Computed values

At the LAK level, In4 Se8 Sn1 (space group R3m, No. 160) shows a theoretical E<sub>g</sub>^dir of 0.508 eV.
At the HSE06 level, Nb2 O6 W1 (space group C2, No. 5) (constrained to the WTi<sub>2</sub>O<sub>6</sub> lattice) shows a theoretical bandgap of 0.00 eV.
According to r²SCAN, Cu5 Rh1 (space group P2/m, No. 10) has a theoretical bandgap of 0.00 eV.
At the WC level, CoNiPt2 (space group Pmm2) shows a magnetization M of 0.82 μ_B/atom.
At the r²SCAN level, Nb6 Ta1 (space group I4/mmm, No. 139) (+2.4% (001) biaxial strain) shows a volume of 18.4 A^3/atom.
At the LDA level, Co1 Hf2 Ni3 Si4 (space group Cm, No. 8) shows a density of states within about 0.2 eV of the Fermi energy of 0.689 states/eV per atom.
At the HSE06 level, Co1 Ni1 Si2 (space group P2<sub>1</sub>/m, No. 11) shows a magnetization M of 0.15 μ_B/atom.
At the PBEsol level, Cr1 Ni6 Sn1 (space group P4/mmm, No. 123) (+1% axial strain in the [001] direction) shows a total energy per atom referenced to zero strain of 0.555 meV/atom and an applied uniaxial stress (σ > 0 for tension) of 1.702 GPa.
At the r²SCAN level, C<sub>6</sub>H<sub>4</sub>BrNO (space group P2<sub>1</sub>, No. 4) (under 2 GPa pressure) shows a theoretical E<sub>g</sub>^dir of 1.071 eV.
According to LDA, Fe1 V3 (space group Pm-3n, No. 223) has a theoretical bandgap of 0.00 eV.
At the PBEsol level, Hf1 O6 Sn1 Zr1 (space group I4mm, No. 107) shows a hole eff. mass (directional harmonic avg.) of 0.886 m0.
At the PBEsol level, Ca1 Fe1 O1 Te1 (space group P2<sub>1</sub>/m, No. 11) (+2% (001) biaxial strain) shows a maximum site-projected spin moment of 3.135 μ_B, a total energy per atom referenced to zero strain of 5.716 meV/atom and a half-trace of the in-plane stress tensor (compression negative) of 2.353 GPa.
According to SevenNet-l3i5 (machine-learned potential), Co6NiTa2Si2 (space group P3m1) has an elastic modulus C<sub>44</sub> of 38.07 GPa, a Poisson's ratio (Hill) of 0.408, a longitudinal acoustic velocity (polycrystalline average) of 5.204 km/s, a S-wave velocity of the polycrystalline material of 2.055 km/s and a Debye temperature from elastic constants of 299.2 K.
At the HSE06 level, AgAu7CuSn2 (space group Cm) (-1.5% uniaxial strain along [100]) shows a theoretical bandgap of 0.00 eV.
At the rVV10 level, C<sub>2</sub>H<sub>12</sub>B<sub>2</sub>N<sub>2</sub> (space group P2<sub>1</sub>/c, No. 14) shows a theoretical E<sub>g</sub>^dir of 6.112 eV.
At the HSE06+D3(BJ) level, C16F8I2 (space group P21/c) (at 2 GPa) shows a theoretical E<sub>g</sub>^dir of 2.769 eV.
At the HSE06+D3 level, C<sub>10</sub>H<sub>9</sub>BrClNO<sub>2</sub> (space group P2<sub>1</sub>, No. 4) (under 2 GPa pressure) shows a length of lattice vector a of 5.737 Å, a cell length b of 7.370 Å, a c-axis length of 11.11 Å, a density of 2.064 g/cm3, an average nearest-neighbor distance of 1.190 Å and a shortest C–neighbor distance in the first coordination shell of 1.079 Å. When C10H9BrClNO2 (P21) is measured, a = 5.928, b = 7.668, c = 11.353 Å (single crystal, 110 K, single-crystal X-ray diffraction, on the paper's own axes).
According to LAK, ordered K<sub>2.5</sub>Li<sub>0.5</sub>Sb<sub>0.5</sub>As<sub>0.5</sub> (space group R3m, No. 160) has a conduction-band effective mass of 0.18 m0.
At the BEEF-vdW level, body-centered cubic Ag<sub>3</sub>PO<sub>4</sub> shows a theoretical E<sub>g</sub>^dir of 0.478 eV.
At the SevenNet-0 (machine-learned potential) level, C3 Mn1 N3 Rb1 (space group Fm-3m, No. 225) shows a G<sub>Hill</sub> of 7.43 GPa, an aggregate Young's modulus Y (VRH) of 21.41 GPa, an elastic modulus C<sub>11</sub> of 89.87 GPa, an elastic modulus C<sub>12</sub> of 44.27 GPa, an elastic modulus C<sub>44</sub> of 2.68 GPa and a Poisson's ratio (Hill) of 0.440.
According to PET-OMAD-S (machine-learned potential), La1 Li6 Sc1 (space group P4/mmm, No. 123) (remark: doubtful: it relaxed to a cell whose proportions differ from the given one's by over 8%) has a lowest optical phonon frequency at Γ (imaginary shown as negative) of -33.28 cm-1.
According to r²SCAN, ordered Mg<sub>0.4</sub>Zn<sub>0.6</sub>O (space group Imm2, No. 44) ((001) in-plane biaxial strain of -4.5%, no out-of-plane cell relaxation) has a conduction-band effective mass of 0.30 m0.
At the EAM (force field) level, Fe6PtNi2 (space group P-3m1) shows a B<sub>0</sub> of 142 GPa.
At the MACE-MPA-0 (machine-learned potential) level, Cd2ZnS3 (space group P3m1) shows a B<sub>0</sub> of 54 GPa.
At the TASK level, Ba3GeTe4 (space group P4/mmm) shows a conduction-band effective mass of 0.21 m0.
At the r²SCAN level, PdTe5 (space group C2/m) (remark: doubtful: it relaxed to a cell whose proportions differ from the given one's by over 8%) shows a density of states within about 0.2 eV of the Fermi energy of 0.141 states/eV per atom.
At the r²SCAN level, Cd1 Pb4 Se3 Te2 (space group R-3m, No. 166) shows a hole eff. mass (directional harmonic avg.) of 0.240 m0.
At the PBEsol level, Co1 Fe10 Pd1 (space group P-1, No. 2) shows a magnetization M of 2.29 μ_B/atom.
At the revTPSS level, N3 P1 Si2 (space group P2<sub>1</sub>, No. 4) shows a hole eff. mass (directional harmonic avg.) of 0.773 m0 and a median optical transition energy of 6.234 eV.
At the r²SCAN level, Si1 V2 (space group I4/mmm, No. 139) shows a density of 5.579 g/cm3, an average nearest-neighbor distance of 2.565 Å, a length of lattice vector a of 3.123 Å, a c-axis length of 7.933 Å and an avg. NN distance at the Si site (10 neighbors) of 2.592 Å. In experiments on Si1 V2 (phase not stated), the density is 5.48 g/cm³ (288 to 298 K).
At the HSE06+D3(BJ) level, C<sub>10</sub>H<sub>16</sub>N<sub>2</sub>O<sub>3</sub>S<sub>4</sub> (space group C2/c, No. 15) shows a theoretical E<sub>g</sub>^dir of 3.851 eV.
At the r²SCAN level, Nb3 Pd2 Ti3 (space group R32, No. 155) shows a density of states within about 0.2 eV of the Fermi energy of 0.724 states/eV per atom.